Computed values

NH$_{4}$GaF$_{4}$ [I4/mcm] / HSE06+D3 / theoretical E$_{g}$^dir: 7.81 eV / density: 3.08 g/cc / signed distance to the hull of all other phases (positive above): 26 meV atom⁻¹
Dion–Jacobson Nb$_{2}$BiCsO$_{7}$ / HSE06 / theoretical E$_{g}$^dir: 4.11 eV / theoretical electronic band gap E$_{g}$ with SOC included: 4.00 eV / density: 6.15 g/cc / signed distance to the hull of all other phases (positive above): 0 meV atom⁻¹
HfCaRb$_{2}$O$_{4}$ [P2/c] / r2SCAN / theoretical E$_{g}$^dir: 4.30 eV
AgRb$_{3}$Cs$_{2}$Sb$_{2}$ [R3m] / HSE06 / theoretical E$_{g}$^dir: 1.88 eV / theoretical electronic band gap E$_{g}$ with SOC included: 1.43 eV
lithium aluminum diselenide (LiAlSe₂) [Pna2₁] / r2SCAN / theoretical E$_{g}$^dir: 3.81 eV [experiment: band gap 3.6 eV (powder, optical band gap)]
cubic CaRbCl$_{3}$ / HSE06 / theoretical E$_{g}$^dir: 6.67 eV
Al$_{2}$AcLaO$_{6}$ [P4/mmm] / HSE06 / theoretical E$_{g}$^dir: 5.24 eV / theoretical electronic band gap E$_{g}$ with SOC included: 5.10 eV
LiGeI3 [R-3] / HSE06 / theoretical E$_{g}$^dir: 3.33 eV
Zn$_{4}$SrO$_{5}$ [Amm2] / HSE06 / theoretical E$_{g}$^dir: 3.04 eV / density: 5.57 g/cc / signed distance to the hull of all other phases (positive above): 28 meV atom⁻¹
HgRbGeF$_{6}$ [C2/m] / HSE06 / theoretical E$_{g}$^dir: 4.45 eV / density: 4.21 g/cc
WSc$_{6}$O$_{12}$ [R$\bar{3}$] / HSE06 / theoretical E$_{g}$^dir: 4.83 eV
NbSe$_{2}$Cl$_{2}$ [P$\bar{1}$] / HSE06 / theoretical E$_{g}$^dir: 1.93 eV